First-principles data

Crystal	Symmetry	System	Method	Remark	Result	measured
infinite-layer CoCaO₂	P4/mmm	+1.6% uniaxial strain along [100]	GGA-PBE	-	c-axis length 3.227 Å; D_calc 4.591 g/cm3; mean nearest-neighbor separation 2.053 Å; shortest Ca nearest-neighbour distance 2.487 Å; largest Ca–ligand distance in the first coordination shell 2.523 Å; mean transverse normal strain -0.562 %	-
rhombohedral Al₂Li₃	R3̄m	-	r²SCAN	doubtful	c-axis length 14.12 Å	a = 4.482, c = 14.18 Å (powder X-ray diffraction)
hP12-WB2	P63/mmc	-1% biaxial strain in the (10-10) plane	GGA-PBE	-	c-axis length 13.92 Å; D_calc 12.47 g/cm3; mean nearest-neighbor separation 1.931 Å; shortest B nearest-neighbour distance 1.733 Å; largest B–ligand distance in the first coordination shell 1.860 Å; lattice strain perpendicular to the (101̄0) planes 0.549 %	unstrained WB2 (hexagonal): density = 12.75 g/cm³; unstrained WB2 (hexagonal, P63/mmc): a = 2.983, c = 13.879 Å
orthorhombic ordered K₀.₅Rb₀.₅AuO₂	Amm2	-1% biaxial strain in the (001) plane	GGA-PBEsol	-	c-axis length 12.13 Å; D_calc 5.947 g/cm3; shortest Rb nearest-neighbour distance 2.730 Å; largest Rb–ligand distance in the first coordination shell 2.892 Å; lattice strain perpendicular to the (001) planes 0.784 %	-